First-principles data

When AgIn2LiSe4 (space group I-4) is calculated with hybrid DFT (HSE06), the calculated electronic band gap is 1.78 eV.
When ordered Si0.25Ge0.75S2 (space group P1) is calculated with r²SCAN+D3(BJ), the E_f is -0.56 eV/atom.
When RuSi2Zr2 (space group Immm) (uniaxial [001] strain of +0.5%) is calculated with r²SCAN+SOC, the average volume per atom is 16.8 Å³ per atom.
When C2HfZr2 (space group R-3m) is calculated with optB88-vdW, the calculated electronic band gap is 0.00 eV.
We ran DFT (LDA) on Cs2Pb2Se4Sr (space group C2/m) and found that its calculated direct band gap is 1.046 eV.
We ran DFT (r2SCAN) on C2Ta2Zr (space group Immm) (remark: without LO-TO splitting) and found that its highest optical phonon frequency at Γ is 646 1/cm.
We ran DFT (r2SCAN) on Ag3Ta (space group P-6m2) and found that its E_f is 0.19 eV/atom.
When InGaAlBAsN3 (space group P1) is calculated with DFT (r2SCAN), the calculated electronic band gap is 0.73 eV.
When Ag2CdS4Si (space group Pmn21) (under +2.4% shear between [010] and [100]) is calculated with optB86b-vdW, the calculated direct band gap is 1.019 eV. In the lab, unstrained Ag2CdS4Si (Pmn21) shows a band gap of 2.56 eV (powder, diffuse reflectance).
We ran r²SCANh on Ca2MgN2 (space group C2/m) ((001) biaxial strain, ε = -0.5%) and found that its calculated electronic band gap is 1.20 eV.
When AsBiSe (space group C2/m) (1 GPa) is calculated with r²SCAN+rVV10, the calculated electronic band gap is 0.00 eV.
We ran DFT (PBEsol) on GeSi2 (space group C2/m) and found that its compression modulus is 85 GPa.
When CsNaO3Ti (space group Cmcm) is calculated with DFT (PBEsol), the E_f is -2.48 eV/atom.
When AgGeInSe4 (space group I-4) (uniaxial [001] strain of +1.5%) is calculated with DFT (LDA) (remark: without LO-TO splitting), the highest optical phonon frequency at Γ is 272 1/cm.
We ran optB86b-vdW on MgZrGa6 (space group P4/mmm) and found that its average volume per atom is 17.4 Å³ per atom.
We ran DFT (r2SCAN) on MoNbTiZn (space group P4mm) and found that its D_calc is 7.836 g/cm³, its average distance from each atom to its closest neighbor is 2.734 Å, its a-axis length is 3.260 Å, its lattice parameter c is 6.023 Å and its mean distance between the zinc site and the 14 closest atoms is 2.947 Å.
When O2Pb (space group C2/m) (uniaxial [010] strain of +2%) is calculated with DFT (r2SCAN), the average volume per atom is 14.7 Å³ per atom. Measurements on unstrained O2Pb (P42/mnm) find a volume of 13.87 Å³/atom (diffraction).
We ran DFT (PBEsol) on Mg4PbS3Se2 (space group C2/m) and found that its E_f is -1.18 eV/atom.
When Ag2ScSn (space group P4/mmm) is calculated with SOGGA, the lowest q = 0 optical phonon frequency ν_opt (minus sign if imaginary) is 88.07 1/cm.
We ran HISS on Al2Au3Sc (space group P4/mmm) and found that its calculated electronic band gap is 0.00 eV.
When InGa4Sb5 (space group I-4m2) is calculated with DFT (r2SCAN) (remark: without LO-TO splitting), the highest optical phonon frequency at Γ is 223 1/cm.
We ran DFT (PBEsol) on Ni4SeO3 (space group I-42m) and found that its E_f is -0.52 eV/atom.
When NbTiGe (space group I4/mmm) is calculated with hybrid DFT (HSE06) (remark: without LO-TO splitting), the highest optical phonon frequency at Γ is 402 1/cm.
When C3HfNbTa (space group P3m1) ((11-20) biaxial strain, ε = +2.4%) is calculated with PET-MAD-S 1.6 (machine-learned potential), the E_strain is 20.02 meV per atom and the average in-plane stress (tensile positive) is 11.31 GPa.
When N8Si5Zr (space group R-3m) is calculated with DFT (r2SCAN), the average volume per atom is 9.2 Å³ per atom.
We ran PET-OMat-S (machine-learned potential) on Pb2PtRhTi2 (space group P-6m2) and found that its average volume per atom is 18.6 Å³ per atom.
We ran vdW-DF2 on Au2CuNb3Zn6 (space group Cmmm) (uniaxial [010] strain of -3.6%, laterally clamped) and found that its DOS within ~0.4 eV of EF is 0.457 states/eV per atom and its uniaxial tensile stress (negative in compression) is -4.975 GPa.
We ran DFT (r2SCAN) on ordered CrTe1.5Se0.5 (space group P21) and found that its net spin moment is 1.02 μB/atom.
When GdNiO3 (space group R-3c) is calculated with hybrid DFT (HSE06), the calculated electronic band gap is 0.00 eV.
When SeO3 (space group R-3c) is calculated with DFT (r2SCAN), the average κL at 300 K is 39.06 W/m·K, the 300 K lattice thermal conductivity (LTC) transverse to the c axis is 32.35 W/m·K, the c-axis phonon thermal conductivity κph at T = 300 K is 52.47 W/m·K and the isotropic average of the lattice thermal conductivity tensor at 300 K in the absence of isotopic disorder is 40.11 W/m·K.
We ran DFT (r2SCAN) on LaScNi2Ga2 (space group P-3m1) (on the lattice of LaScNi2Sn2) (remark: doubtful: a control may not isolate what it is meant to, or may not be quite as described) and found that its average distance from each atom to its closest neighbor is 2.637 Å.
We ran DFT (LDA) on KLiSe (space group P4/nmm) and found that its average volume per atom is 22.5 Å³ per atom. Measurements on it find a volume of 24.62 Å³/atom (diffraction).